Computed values

Compound  Space group  System  Method  Remark  Volume per atom [Å3/atom]  measured
Sn<sub>3</sub>Na  Pm-3m  -  DFT (r2SCAN)  -  26  -
Cd3Hg2S2Te3  Cm  +3% biaxial strain in the (001) plane  PET-OMat-S (machine-learned potential)  -  33  -
Zn<sub>3</sub>S<sub>2</sub>Se  C222  under uniaxial strain of +1.2% in the [010] direction  Stillinger-Weber (force field)  doubtful: it relaxed to a cell whose proportions differ from the given one's by over 8%  20  -
24R-SiC  R3m  at 4 GPa  DFT (PBE)  -  10  SiC (24-layer polytype, R3m) at ambient pressure: volume 10.37 Å³/atom (diffraction)
Mg2SnSiN4  I-4  +1.5% uniaxial strain along [100]  PET-OMat-S+D3(BJ) (machine-learned potential)  -  12  -
ordered InP<sub>0.5</sub>Sb<sub>0.5</sub>  P-4m2  -  DFT (r2SCAN)  -  30  -
ordered CsBa<sub>1.5</sub>Sr<sub>1.5</sub>  R3m  -  PET-OMat-S (machine-learned potential)  -  67  -
ordered Sn<sub>0.6</sub>Ge<sub>0.2</sub>Si<sub>0.2</sub>  R3m  -  vdW-DF-cx  -  30  -